With r2SCAN+D3(BJ), we obtain for C7H6N4Te (space group P-1) (remark: doubtful) a direction-averaged hole mass m_h (harmonic mean) of 2.813 m₀.
With r2SCAN-L, we obtain for Sc3SbO3 (space group C2/m) a computed E_g of 0.00 eV.
With EAM (force field), we obtain for PdPt2Al (space group P4/mmm) an elastic stiffness c44 of 75.70 GPa, a Poisson's ratio ν_H in the Hill approximation of 0.382, an aggregate compressional wave velocity V_P of 4.597 km s⁻¹, a polycrystalline shear wave velocity of 2.008 km s⁻¹ and a Debye temperature from elastic constants of 274.2 K.
Calculations on Ga4AlAs3Sb2 (space group Imm2) (at 0.5 GPa) with HSE yield a lattice constant a of 4.139 angstrom, a lattice constant b of 4.140 angstrom, a c lattice constant of 29.17 angstrom, a crystal density of 5.143 g/cm^3, an average nearest-neighbor distance of 2.520 angstrom and a d_min(Al–first shell) of 2.477 angstrom.
With PET-OMat-S (machine-learned potential), we obtain for CsCoCl₃ (cesium cobalt trichloride) (space group P6₃/mmc) a V/N of 28.5 Å^3/atom. Experiment gives it a volume of 27.09 Å³/atom (diffraction).
With HSE, we obtain for ordered In₀.₅Ga₀.₅P (space group P3m1) ((0001) in-plane biaxial strain of +3%) a lattice constant a of 4.122 angstrom, a c lattice constant of 19.58 angstrom, a crystal density of 4.262 g/cm^3, an average nearest-neighbor distance of 2.455 angstrom, a d_min(Ga–first shell) of 2.374 angstrom and a maximum distance from Ga to its first-shell neighbors of 2.485 angstrom.
Calculations on a two-dimensional crystal of FeCoPI (+3% equibiaxial in-plane strain) with GGA-PBEsol yield a density of states within about 0.2 eV of the Fermi energy of 0.739 states/eV per atom.
Calculations on TaAu₅ (space group P4/mmm) with SevenNet-l3i5 (machine-learned potential) yield an enthalpy of formation of -0.04 eV atom⁻¹.
With SevenNet-l3i5 (machine-learned potential), we obtain for Ca₂MgAsN (space group P4/mmm) a Hill-averaged shear modulus G_H of 42.21 GPa, an E_VRH of 102.2 GPa, an elastic stiffness c11 of 115.3 GPa, an elastic stiffness c12 of 16.38 GPa, an elastic stiffness c13 of 33.02 GPa and an elastic stiffness c33 of 138.6 GPa.
Calculations on BaAu4Sb2 (space group R-3m) with PET-MAD-S 1.6 (machine-learned potential) yield an elastic stiffness c11 of 88.16 GPa, an elastic stiffness c12 of 79.29 GPa, an elastic stiffness c13 of 41.72 GPa, an elastic stiffness c33 of 75.32 GPa and an elastic stiffness c44 of -5.84 GPa.
With rVV10, we obtain for Sr₈Ir₄CoPd₃ (space group R3m) (remark: doubtful: it includes the strain energy of another functional's geometry) an enthalpy of formation of -0.26 eV atom⁻¹.
Calculations on Fe₆AlSnC₂ (space group P4/mmm) (P4/mmm atomic arrangement with 67% mixed pairs) with HSE yield a density of states within about 0.4 eV of the Fermi energy of 0.276 states/eV per atom, an electron spin polarization in an energy window around E_F of -31.03 % and a highest spin magnetic moment among all atomic sites of 2.450 μ_B.